DFT results

At the PBE+D4 level, the (100) surface of Mg5SSe3Te (Imm2) (8.6 Å film) shows an electron affinity (EA) of 3.44 eV.
At the DFT-PBEsol level, the (11-20) surface of Hg2SSe (P3m1) (6.4 Å film) shows an electron affinity (EA) of 4.45 eV.
At the DFT-HSE06 level, a sheet of gray As (R-3m) (1 layer) shows an electron affinity (EA) of 3.54 eV.
At the PBE0@PBE level, the (010) surface of Pb2SnS2Se (Cm) (6.4 Å film) shows an electron affinity (EA) of 3.36 eV.
At the rev-vdW-DF2 level, a sheet of BAs (P63/mmc) (4 layers) shows an electron affinity (EA) of 5.08 eV.
According to DFT-PBE, the (11-20) surface of ferroelectric LiTaO3 (R3c) (10.3 Å film) has an electron affinity (EA) of 3.26 eV.
At the DFT (LDA) level, a sheet of 2H-SnS2 (P-3m1) (5 layers) shows an electron affinity (EA) of 5.40 eV. In the lab, SnS2 (P-3m1) shows an electron affinity of 4.16 eV (single crystal, 300 K, slight surface contamination, possible band bending, XPS and IPES).
At the PBE+U level, a chalcopyrite copper gallium diselenide(110) slab (film 8.0 angstroms in thickness) shows an electron affinity (EA) of 4.20 eV. Experimentally, CuGaSe2 (I-42d) has an electron affinity of 4 eV.
At the DFT-PBE level, the (11-20) surface of rhombohedral BiAlO3 (R3c) (8.1 Å film) shows an electron affinity (EA) of 2.40 eV.
According to HSEsol, a GeSc2SeTe3(010) slab (#44) (film 5.7 angstroms in thickness) has an electron affinity (EA) of 3.91 eV.
At the HSE06@PBE level, a (0001)-oriented film of gallium oxide (Ga2O3) (thickness of about 9 Å, with substitution of the outermost Ga by In) shows an electron affinity (EA) of 3.39 eV.
According to DFT-PBEsol, the (010) surface of Cd4S2SeTe (Cm) (4.3 Å film) has an electron affinity (EA) of 3.61 eV.
According to PBEsol+D3(BJ), the (010) face of bismuth selenochloride (BiSeCl) (#62) (film 8.3 angstroms in thickness) has an electron affinity (EA) of 3.63 eV.
According to DFT-PBE, a freestanding sheet of GeSSe (remark: doubtful) has an electron affinity (EA) of 5.54 eV.
According to r²SCAN+D4, a zinc-blende cadmium oxide(110) slab (film 10.9 angstroms in thickness) has an electron affinity (EA) of 5.19 eV.
According to DFT-r2SCAN, an ordered Mg0.2Zn0.8O(110) slab (#139) (film 6.4 angstroms in thickness) has an electron affinity (EA) of 3.41 eV. In the lab, Mg0.2Zn0.8O (P63mc) shows an electron affinity of 3.7 eV (film, UPS and UV-vis Tauc gap).